DFT results

Nb2CoSi2 in Immm
functional: LDA
density of states within about 0.4 eV of the Fermi energy: 0.606 states/eV per atom

NiSiZr (11-20) surface in P63mc, 4.0 Å film
functional: HSE
remark: doubtful
computed lowest direct band-gap energy E_dir: 0.326 eV

Ba2CaSr in P4mm, neutral Ba-on-Ca antisite defect (Ba_{Ca}), 32-atom cell
functional: r2SCAN+SOC
density of states within about 0.4 eV of the Fermi energy: 1.339 states/eV per atom

AsGa2In2Sb3 (11-20) surface in P3m1, 4.4 Å film
functional: GGA-PBEsol
surface energy σ: 0.34 J/m^2

AuIr13Rh2 in Pmma, middle pair
functional: r²SCAN
remark: doubtful
pair binding energy (negative = bound): -0.024 eV

thorium nitride fluoride (10-10) surface in R-3m, 4.6 Å film
functional: r2SCAN+SOC
valence band maximum below the vacuum level: 3.72 eV

Co3Zn (10-10) surface in R-3m, 5.1 Å film
functional: GGA-PBEsol
surface energy σ: 2.33 J/m^2

Sb2SiV4 (101) surface in I4/mcm, 6.3 Å film
functional: GGA-PBEsol
work function φ: 4.39 eV

Au9Mg2Mn in P4/mmm, neutral Mg-site vacancy (V_{Mg}), 24-atom cell
functional: r²SCAN
density of states within about 0.4 eV of the Fermi energy: 0.323 states/eV per atom
spin polarization near the Fermi level: -9.97 %
total spin moment per cell: 9.502 Bohr magnetons
largest atomic spin magnetic moment: 4.537 Bohr magnetons

HgInPd10Se2 in I4/mmm
functional: LAK
computed Eg: 0.00 eV

AlNbNiRu in I-4m2
functional: GGA-PBEsol
computed Eg: 0.00 eV

As2ClFMg2O8Pb2 in C2
functional: HSE
formation enthalpy: -1.79 eV per atom

Co8Ni in I4/mmm, neutral Ni-on-Co antisite defect (Ni_{Co}) (next to 11 Co and 1 Ni), 27-atom cell
functional: r²SCAN
density of states within about 0.4 eV of the Fermi energy: 0.868 states/eV per atom
spin polarization near the Fermi level: -68.16 %
total spin moment per cell: 45.91 Bohr magnetons
largest atomic spin magnetic moment: 1.978 Bohr magnetons

δ-platinum dibismuthide (110) surface, 8.6 Å film
functional: HSE
computed Eg: 0.00 eV
observed: bulk PtBi2 (Pa-3): band gap 0 eV (a metal, no gap)

Cd2HgMg2Te5 in Imm2
functional: r²SCAN
computed lowest direct band-gap energy E_dir: 1.453 eV

Zr6MnIn2 in P-62m, neutral Mn-on-In antisite, 27-atom cell
functional: r2SCAN+rVV10
density of states within about 0.4 eV of the Fermi energy: 1.117 states/eV per atom